Simulation summary

MACE-MPA-0 (machine-learned potential) predicts that intermetallic ZrVCo (Imma) has a bulk modulus of 154 GPa.

r2SCAN predicts that anti-CdI2-type dititanium oxide has an elastic Debye temperature of 699.5 K.

rVV10 predicts that CdI2-type VI2 (P-3m1) has a volume of 32 Å³/atom.

PBEsol gives InGa5P6 (P31m) an elastic constant C13 of 36.71 GPa, an elastic constant C33 of 176.8 GPa, an elastic constant C44 of 39.06 GPa, a Poisson's ratio (Hill average) of 0.254, a Vickers hardness (empirical estimate) of 7.217 GPa and a longitudinal speed of sound in a polycrystal of 5.806 km/s.

evGW0@r2SCAN predicts that Mg3Cd3S4Se2 (P4mm) has a computed band gap of 1.8 eV.

PBEsol predicts that Fr2RhF5 (P4/mmm) has a formation energy of -2.2 eV/atom.

BLYP predicts that the aluminum lanthanum nickel arsenide AlLaNi2As2 (P-3m1) has a density of states within about 0.2 eV of the Fermi level of 0.147 states/eV per atom.

rVV10 predicts that SnPt2S2Se4 (Cm) has a lowest optical phonon at the zone centre (negative if imaginary) of 65.90 cm⁻¹.

LDA gives the barium tin telluride BaSnTe2 (R-3m) a volume of 36 Å³/atom.

rev-vdW-DF2 gives cesium dibromoiodide (P63/mmc) a hole mass (harmonic mean over directions) of 1.922 m_e, an elastic constant C11 of 8.22 GPa, an elastic constant C12 of 6.60 GPa, an elastic constant C13 of 6.63 GPa and an elastic constant C33 of 9.51 GPa.

LDA gives TiNb5 (Cmmm) (at 10 GPa) a density of states within about 0.2 eV of the Fermi level of 1.514 states/eV per atom.

rev-vdW-DF2 predicts that LaYMo2B2N2 (P4mm) has a density of states within about 0.2 eV of the Fermi level of 0.238 states/eV per atom.

HSE06 gives the silver copper indium sulfide AgCuIn2S4 (I-4) a computed smallest direct gap of 1.251 eV.

PBEsol+SOC gives GaAl2PAs2 (I-4m2) a hole mass (harmonic mean over directions) of 0.225 m_e.

r2SCAN gives HfTi2Fe3Al6 (Imm2) a lowest optical phonon at the zone centre (negative if imaginary) of 102.0 cm⁻¹.

PBEsol gives intermetallic SrMgAg5 (I-4m2) (-0.75% uniaxial strain parallel to [001]) a volume of 20 Å³/atom.

HSE03 predicts that RuCuAl6 (Fm-3m) has a computed band gap of 0.0 eV.

PET-OMat-S (machine-learned potential) predicts that LaRuC2 (Amm2) (remark: without LO-TO splitting) has a highest zone-center phonon of 1249 cm-1.

AM05 predicts that intermetallic PtIr2Cu3 (P-6m2) has a density of states within about 0.2 eV of the Fermi level of 1.121 states/eV per atom.

PBEsol+D3 gives epsilon-InSe (P-6m2) (remark: doubtful: it includes the strain energy of another functional's geometry) an energy relative to the R3m structure of 0.94 meV/atom.

r2SCAN+rVV10 predicts that intermetallic VNi2Ga (P4/mmm) has a volume of 12 Å³/atom. Measurements on VNi2Ga (Fm-3m) find a volume of 12.23 Å³/atom (diffraction).

vdW-DF-cx predicts that intermetallic Mo3Co2Ni (P-6m2) (in the unit cell of Mo3Ru2Ni) has a density of states within about 0.2 eV of the Fermi level of 1.115 states/eV per atom, a spin polarisation near the Fermi level of -9.14 % and a largest spin moment on one atom of 0.632 μB.

rev-vdW-DF2 predicts that intermetallic MgLaPt2Al2 (P-3m1) has a density of states within about 0.2 eV of the Fermi level of 0.597 states/eV per atom.

LDA gives NbV2SiC4 (P3m1) a computed band gap of 0.0 eV.